Simulation summary

With r2SCAN+rVV10, we obtain for hexagonal Mn3Ge (-2.4% biaxial strain in the (11-20) plane) a density of states within about 0.2 eV of the Fermi level of 0.600 states/eV per atom, a spin polarisation near the Fermi level of -8.89 % and a largest spin moment on one atom of 3.421 μB. In the lab, unstrained Mn3Ge (hexagonal, breathing kagome, P63/mmc) shows an ordered moment of 2.2 μB (for Mn, 10 K, polarized neutron diffraction). With optB88-vdW, we obtain for zirconium molybdenum carbide (ZrMo2C) (P6_3/mmc) a density of states within about 0.2 eV of the Fermi level of 0.843 states/eV per atom.